Computed values

crystal  space group  system  method  remark  result  experiment
V6Ga2C  -  (101) film, about 9 Å thick (on the ordered crystal's own axes), with Ta for the outermost V  HSE06  -  computed band gap Eg 0.00 eV  -
tetragonal intermetallic LaRhAgGa2  #129  (100) slab, d_slab = 8.6 Å  r2SCAN+D3(BJ)-ATM+SOC  doubtful: it includes the strain energy of another functional's geometry  E_surf 1.36 J m⁻²  -
rhombohedral Sc2Ge2Te5  #160  neutral missing Ge atom (VGe) (site 2 of 2), 36 atoms per supercell  LDA  -  electronic DOS in a window of about ±0.4 eV centered on the Fermi energy 0.267 states/eV per atom  -
rhombohedral potassium rhodium fluoride KRhF6  #166  (11-20) slab, d_slab = 3.8 Å  r2SCAN  -  mean nearest-neighbour (NN) spacing 1.977 Å; separation of the film's two opposite outermost atomic planes 2.630 Å; shortest interatomic distance d_min 1.864 Å  -
TaNb4Ru5  P4/m  -  PET-OMAD-S (machine-learned potential)  -  atomic volume 15.5 Å³/atom  -
monoclinic intermetallic Ni3Cu  #12  -  PBEsol+DMFT  -  long-time d-shell moment in the paramagnet (maximum over sites) 0.315 μB; maximum short-time (τ = 0) d-shell moment 1.023 μB; effective mass enhancement 2.213  -
wurtzite AlAs  P63mc  (11-20) surface, 18.0 Å film  HSE06@PBE  -  computed band gap Eg 2.17 eV  bulk AlAs (F-43m): band gap = 2.16 eV
rhombohedral RaB2SnO6  #148  neutral missing Sn atom (VSn), 40 atoms per supercell  HSE06  -  computed maximum bandgap in the neighbourhood of the Fermi energy 3.739 eV; total magnetic moment per cell 4 μB; largest on-site spin moment 0.394 μB  -
rhombohedral barium osmium fluoride BaOsF6  #166  (11-20) slab, d_slab = 7.5 Å  HISS  -  computed band gap Eg 3.41 eV  -
Ca2Ni  Cmcm  (001) surface, 6.0 Å film  r2SCAN  -  computed band gap Eg 0.00 eV  -
tetragonal intermetallic Nb5W2  #139  neutral missing Nb atom (VNb) (site 2 of 3), 35 atoms per supercell  r2SCAN  doubtful: the result may have an error that comes from the set-up or the analysis  average outward relaxation of the first-neighbor shell around the defect -0.025 Å  -
Sc7Ga5Ge6O30  P1  -  r2SCAN+rVV10  -  me* 0.41 m0  -
monoclinic Sb2AsTe2  #12  -  PET-OMat-S (machine-learned potential)  doubtful: it includes the strain energy of another functional's geometry  ΔEf -0.03 eV atom⁻¹  -
B-Ta2O5  C2/c  Ce substituting for Ta, 1 in 12  AM05+U  doubtful  total magnetic moment per cell 0.477 μB; largest on-site spin moment 0.051 μB  -
Rh5NiIn6  P2/m  neutral In vacancy (next to 6 In, 1 Ni and 7 Rh), 24-atom cell, from the pure elements  WC  doubtful: it includes the strain energy of another functional's geometry  defect formation enthalpy ΔHf 2.20 eV  -
monoclinic GaAgP2S6  #5  -  rVV10  -  B0 34 GPa  -